DFT results

Crystal	Symmetry	System	Method	Remark	Result	observed
BiBrGdI5	P-1	-	r2SCAN+rVV10	-	mean atomic volume 42 Å^3/atom	-
CsSbSe4Sr	P21	-	r2SCAN+rVV10	-	mean atomic volume 35 Å^3/atom	-
Cl6Rb3Y	R-3	-	r2SCAN0	-	calculated smallest direct band-gap energy Eg,dir 7.67 eV; density 2.62 g/cm^3	-
CrF2	P21/c	-	r2SCAN+U+rVV10	-	density 4.11 g/cm^3; E_compound − E_competing phases 31 meV/atom	CrF2 (monoclinic, P21/c): density 3.79 g/cm³
CsI	F-43m	-	GGA-PBE	-	ΔHf -1.5 eV/atom	CsI (B2, Pm-3m): formation enthalpy -336.7 kJ/mol (298 K)
TlCdF3	R3m	-	r²SCAN	-	density 7.21 g/cm^3; E_compound − E_competing phases 5 meV/atom; atomisation energy per atom 3.41 eV/atom	TlCdF3 (perovskite (cubic), Pm-3m): density 7.309 g/cm³ (298 K, X-ray)
RbCrClF2	Cmcm	-	r2SCAN+U	-	maximum local magnetic moment 3.09 Bohr magnetons; magnetisation μ0M 0.00 T; lowest energy among non-FM spin configurations, referenced to FM -42 meV per magnetic atom	-
MnO2	Pa-3	-	r2SCAN+U	-	calculated smallest direct band-gap energy Eg,dir 2.18 eV	MnO2 (P42/mnm): band gap 0.26 eV (powder)
Mn7O12Th	Im-3	-	r²SCAN	-	ΔHf -2.4 eV/atom	-
F7MnRb3	P4/mbm	-	r2SCAN+U	-	density 3.93 g/cm^3; E_compound − E_competing phases -1 meV/atom	-
Ge2Hg3Se8Tl2	P222	-	r2SCAN+rVV10	-	net magnetic moment μ 0.0 μB per atom	-
FeGe2Pt	P21/m	-	r²SCAN	-	ΔHf -0.2 eV/atom	-
BaF6Mg2	P63/mcm	-	HSE	-	calculated smallest direct band-gap energy Eg,dir 9.06 eV	-
CaMn4O8	Cm	-	r2SCAN+U	-	mean atomic volume 11 Å^3/atom	-
ordered Sc0.5Al0.5N	R-3m	compare: mixture	LDA	-	calculated Eg (LDA) 0.60 eV	-
BH3	P63/m	-	r2SCAN+rVV10	-	mean atomic volume 9 Å^3/atom	BH3 (P21/c): volume 9.92 Å³/atom (diffraction)
D022-TiGa3	I4/mmm	-	derived from the RPA on formation and cohesion (on PBEsol's orbitals)	-	E_form(RPA) of the compound, normalized to one Ga atom -0.54 eV	-
Cl6OsRb	C2/c	-	r2SCAN+rVV10	-	maximum local magnetic moment 1.61 Bohr magnetons; magnetisation μ0M 0.00 T; lowest energy among non-FM spin configurations, referenced to FM -21 meV per magnetic atom	-
Co6Fe5Mn4Si5	I-4	-	r²SCAN	-	mean atomic volume 11 Å^3/atom	-
Zr2TiNi9	P63/mmc	-	r²SCAN	-	ΔHf -0.4 eV/atom	-
LuMnRu2	Fm-3m	-	r²SCAN	-	maximum local magnetic moment 3.68 Bohr magnetons; magnetisation μ0M 0.00 T; absolute value of the spin polarization at EF 0.0 %; lowest energy among non-FM spin configurations, referenced to FM -96.8 meV per magnetic atom	-
CsF2HO2Tc	Pbcm	-	r²SCAN	-	maximum local magnetic moment 1.47 Bohr magnetons; magnetisation μ0M 0.00 T; lowest energy among non-FM spin configurations, referenced to FM -210 meV per magnetic atom	-
CaI6MgRb2	Fm-3m	-	r2SCAN+rVV10	-	density 3.97 g/cm^3; E_compound − E_competing phases 67 meV/atom; atomisation energy per atom 3.00 eV/atom	-
Ga2SrZn2	I4/mmm	-	r²SCAN	-	ΔHf -0.4 eV/atom	-
LiLuMo2O8	P2	-	r2SCANh	-	calculated band gap 3.9 eV	LiLuMo2O8 (scheelite-type, I41/a): band gap 3.58 eV
CdCrMnO4	C2/c	-	r2SCAN+U	-	net magnetic moment μ 0.0 μB per atom	-
LuO3Pr	Cmcm	-	HISS	4f levels left out	calculated HISS band gap 4.30 eV; calculated excess of the smallest direct bandgap over the fundamental bandgap at the HISS level 0.33 eV	-
BaSiOS2	I-42m	-	GGA-PBE	-	mean atomic volume 26 Å^3/atom	-
PPtSc	F-43m	-	r2SCAN+rVV10	-	net magnetic moment μ 0.0 μB per atom	-
STeV	P21/m	-	r²SCAN	the magnetic order is undecided	net magnetic moment μ 0.0 μB per atom	-
NbNiO6Sr2	I4/mmm	-	r²SCAN	-	net magnetic moment μ 0.0 μB per atom	-
Ag4CuSe3Tl	P2	-	HSE	-	calculated band gap 0.5 eV	-